Computed values

Within PET-OMat-S (machine-learned potential), NiHf3Si4 [Pm] is found to have a shear modulus (Hill average) of 49.51 GPa and a Young's modulus (Hill average) of 130.2 GPa.

Within rev-vdW-DF2, Ni3Pt2Ru3 [P4mm] is found to have a density of states within about 0.2 eV of the Fermi level of 1.336 states/eV per atom.

Al2YInN4 [P-42m] was studied in rev-vdW-DF2, where its calculated smallest direct gap equals 1.737 eV.

A15 Mo3Pt [Pm-3n] was studied in LDA, where its density of states at the Fermi level equals 0.848 states/eV per atom.

Within r2SCAN, Pb2Ag5O6 [P-31m] (uniaxial strain ∥ [0001]: -3.6%) is found to have a volume of 15.2 Å³ per atom. In the lab, unstrained Pb2Ag5O6 (P-31m) shows a volume of 15.03 Å³/atom (diffraction).

CsRbZrF6 [P-3m1] (-1.5% uniaxial strain along [1-100]) was studied in r2SCAN, where its mean transverse strain equals 0.529 %.

Mg2AsCl [R3m] (uniaxial strain ∥ [0001]: +0.75%) was studied in PET-OMAD-S+D3(BJ) (machine-learned potential) (remark: doubtful: it relaxed to a cell whose proportions differ from the given one's by over 8%), where its energy relative to the unstrained cell equals 0.156 meV/atom and its uniaxial stress, positive in tension equals 0.195 GPa.

MoVLa2N4 [P-6m2] (biaxial ε_∥ = +2%, (0001) plane) was studied in PBE, where its density of states within about 0.2 eV of the Fermi level equals 0.440 states/eV per atom, its energy relative to the unstrained cell equals 6.417 meV/atom and its mean in-plane stress, positive in tension equals 3.884 GPa.

ZnSiO3 [R32] was studied in MACE-MPA-0 (machine-learned potential), where its bulk modulus equals 205 GPa. As measured, ZnSiO3 (clinopyroxene P21/c) has a bulk modulus of 68 GPa (high-pressure phase).

FeMnAs [P4/nmm] (biaxial ε_∥ = +1%, (001) plane) was studied in PBEsol, where its net magnetic moment equals 0.00 μB per atom.

Within PBEsol, ordered Ga0.75Al0.25As [P-4m2] (biaxial ε_∥ = -1%, (001) plane) is found to have a strain normal to the (001) plane of 0.951 %.

InAlO3 [R-3c] was studied in PBE, where its volume equals 10.3 Å³ per atom.

ScLaCdO4 [I4mm] was studied in SevenNet-l3i5+D3(BJ) (machine-learned potential), where its formation energy equals -2.28 eV per atom.

Within TPSS, TaHf [P4/mmm] is found to have a formation energy of 0.20 eV per atom.

Within LDA, ordered Zn0.75Hg0.25Te [P63mc] is found to have a hole mass (harmonic mean over directions) of 0.152 m_e.

Ge6O [P-31c] was studied in PBEsol, where its density of states within about 0.4 eV of the Fermi level equals 0.418 states/eV per atom.

Within PBE, AlGa2PSb2 [Imm2] is found to have a volume of 26.7 Å³ per atom.

Within revPBE+D3(BJ), a sheet of ZnCl2 (-2% biaxial strain in its plane) is found to have a lowest optical phonon at the zone centre (negative if imaginary) of 121.5 cm⁻¹.

LuYSi2O7 [C2] was studied in HSE06@PBE, where its calculated smallest direct gap equals 6.523 eV.

W2NbTaSe8 [Pmm2] (biaxial ε_∥ = -1.2%, (010) plane) was studied in GFN1-xTB (tight binding), where its volume equals 18.1 Å³ per atom.

Within SevenNet-0+D3(BJ) (machine-learned potential), W2SSeTe2 [P3m1] (+3% biaxial strain in the (0001) plane, other dimensions held) is found to have an energy relative to the unstrained cell of 19.76 meV/atom and a mean in-plane stress, positive in tension of 4.702 GPa.

Within WC, ThB6 [Pm-3m] (biaxial ε_∥ = +1.6%, (001) plane) is found to have a density of states within about 0.2 eV of the Fermi level of 0.239 states/eV per atom.

MnFe7 [P2/m] (+3% biaxial strain in the (001) plane, other dimensions held) was studied in MEAM (force field), where its energy relative to the unstrained cell equals 24.07 meV/atom and its mean in-plane stress, positive in tension equals 10.09 GPa.

SnCdO2 [P4/nmm] (at 4.5 GPa) was studied in PBE, where its density of states within about 0.2 eV of the Fermi level equals 0.199 states/eV per atom.